DFT results

rhombohedral LiSc₂TaO₆ (lithium scandium tantalum oxide) in R3, biaxial ε∥ = +0.75%, (0001) plane; DFT (r2SCAN) (remark: without LO-TO splitting); highest-frequency Γ mode without LO–TO splitting: 742 cm-1
TiWPtAl3 in Amm2; DFT (PBEsol) (remark: without LO-TO splitting); highest-frequency Γ mode without LO–TO splitting: 375 cm-1
NaK2Rb2F5 in C2/m; PET-MAD-S 1.6+D3(BJ) (machine-learned potential) (remark: without LO-TO splitting); highest-frequency Γ mode without LO–TO splitting: 284 cm-1
SrSO4 in I41/amd; PET-OMAD-S (machine-learned potential) (remark: without LO-TO splitting); highest-frequency Γ mode without LO–TO splitting: 1103 cm-1 [lab value: SrSO4 (Pnma): highest zone-centre phonon = 1190 cm⁻¹ (295 K, Raman spectroscopy)]
Sn4ZrS4Se6 in P3m1; rVV10 (remark: without LO-TO splitting); highest-frequency Γ mode without LO–TO splitting: 300 cm-1
rhombohedral Hg₃ZnS₃Se in R3m; DFT (PBEsol) (remark: without LO-TO splitting); highest-frequency Γ mode without LO–TO splitting: 308 cm-1
rhombohedral CsRb₂Na₃Sb₂ (cesium rubidium sodium antimonide) in R3̄m; DFT (r2SCAN) (remark: without LO-TO splitting); highest-frequency Γ mode without LO–TO splitting: 254 cm-1
monoclinic Sn₃GaIn₂Zn₂Sr₂ in C2; DFT (PBEsol) (remark: without LO-TO splitting); highest-frequency Γ mode without LO–TO splitting: 201 cm-1
tetragonal Be₂GeTiP₄ in I4̄; DFT (PBEsol) (remark: without LO-TO splitting); highest-frequency Γ mode without LO–TO splitting: 553 cm-1
monoclinic Sc₂Y₂Se₃S in Pm, biaxial ε∥ = -1%, (001) plane; PET-OMat-S (machine-learned potential) (remark: without LO-TO splitting); highest-frequency Γ mode without LO–TO splitting: 322 cm-1
tetragonal Sn₃CGe₂ in I4̄m2; hybrid DFT (HSE06) (remark: without LO-TO splitting); highest-frequency Γ mode without LO–TO splitting: 466 cm-1
monoclinic Ga₂In₂NSb₃ in Cm, external pressure of 3 GPa; DFT (r2SCAN) (remark: without LO-TO splitting); highest-frequency Γ mode without LO–TO splitting: 575 cm-1
tetragonal Ga₄AlP₅ (gallium aluminum phosphide) in I4̄; hybrid DFT (HSE06) (remark: without LO-TO splitting); highest-frequency Γ mode without LO–TO splitting: 438 cm-1
Sc2HfN2 in Immm; MACE-MPA-0 (machine-learned potential) (remark: without LO-TO splitting); highest-frequency Γ mode without LO–TO splitting: 514 cm-1
tetragonal Ag-Cu compound Ag₅Cu in P4/mmm; DFT (r2SCAN) (remark: without LO-TO splitting); highest-frequency Γ mode without LO–TO splitting: 188 cm-1
Y2TeSeH2 in P-6m2; DFT (PBEsol) (remark: without LO-TO splitting); highest-frequency Γ mode without LO–TO splitting: 1044 cm-1